cubic double perovskite BYNO, uniaxial strain ∥ [111]: +1.5%, transverse dimensions constant; DFT (PBE); lowest zone-center optical phonon frequency (negative if imaginary) -82.09 1/cm; average electronic part of the relative permittivity 4.798; direction-averaged n(0) 2.190; extraordinary minus ordinary refractive index 0.003
In2GaAlAs4 (Pmm2), -1.6% equibiaxial strain in (100); DFT (PBEsol) (remark: doubtful: the gap is so narrow that the bands may be inverted); average electron effective mass 0.03 m0
Hf3VSSe7, two-dimensional structure; BLYP; calculated band gap 0.0 eV
Cu4FeF7 (F-43m); PBE+U; volume per atom 15 Å^3/atom
ordered Hf0.5Zr0.5O2 (P-4m2), +2% uniaxial strain parallel to [110]; vdW-DF2; volume per atom 12 Å^3/atom
ZrPtS4 (P2/m), -4.5% biaxial strain in the (100) plane; DFT (LDA); volume per atom 18 Å^3/atom
Ge2SbAsTe5 (P3m1), -0.8% uniaxial strain parallel to [1-100]; HSE06@PBE (remark: doubtful: the step to a band edge, which was taken from another method's bands, may not hold here); calculated E_g^dir 0.403 eV
gallium-I, -1.5% equibiaxial strain in (001); DFT (PBEsol); calculated band gap 0.0 eV [measured: unstrained Ga (Cmce): band gap 0 eV (a metal, no gap)]